Formula; Space group; System; Theory; Remark; Result; measured
wurtzite GaAs; P6₃mc; (11-20) surface, 8.1-Å-thick slab; PBE; -; surface formation energy 0.5 J/m²; GaAs (zinc-blende, F-43m): surface energy = 0.86 J/m² ((110) face)
ordered Zr₀.₂Ti₀.₈N; C2/m; neutral titanium monovacancy (site 1 of 2), 30-atom host supercell; r²SCAN+D3(BJ); -; near-Fermi-level density of states (DOS, window half-width ≈ 0.4 eV) 0.297 states/eV per atom; -
scheelite-type PbWO₄; I4₁/a; (001) surface, 14.9-Å-thick slab; rev-vdW-DF2; -; theoretical E_g 3.0 eV; bulk PbWO4 (I41/a): optical gap = 3.8 eV (Urbach fit of room-temperature absorption edge)
ScAlO₃ perovskite; -; (001) surface, 4.9-Å-thick slab; PBEsol; -; CBM depth below vacuum 2.8 eV; -
ordered Sc₀.₈In₀.₂N; C2/m; substitutional oxygen impurity at the nitrogen site (next to 6 Sc), on 1 of 15 sublattice sites; PBE; doubtful: it includes the strain energy of another functional's geometry; substitution energy -2.7 eV; -
ordered MgS₀.₆Se₀.₄; Cm; (010) surface, 8.2-Å-thick slab; r²SCAN; -; VBM depth below vacuum 6.6 eV; -
Ru; Fm-3m; (111) surface, 10.9 Å film; PBEsol; -; surface formation energy 2.8 J/m²; -
ordered W₀.₅Mo₀.₅Si₂; Cmmm; (010) surface, 3.9-Å-thick slab; PBEsol; -; "average nearest-neighbor distance 2.497 Å; extent of the slab's atomic coordinates along the surface normal 2.458 Å; closest atom–atom distance 2.458 Å"; -
Ag1 Al3; Pm-3m; -; PBE; -; lattice parameter a 4.079 Å; -
C1 Ge2 Si2 Sn1; Imm2; -; LDA; -; average volume per atom 18 Å³/atom; -
Bi1 Sb3 Se2 Te4; -; substitutional germanium impurity at the antimony site (site 1 of 3) in a sheet, on 1 of 6 sublattice sites; PBEsol; -; electron work function 5.1 eV; -
ordered MoS₀.₇₅SeTe₀.₂₅; Pm; substitutional arsenic impurity at the selenium site (site 4 of 4), on 1 of 8 sublattice sites; PBE; -; "theoretical width of the largest electronic gap close to E_F 0.309 eV; theoretical E_LUMO − E_HOMO 0.000 eV"; -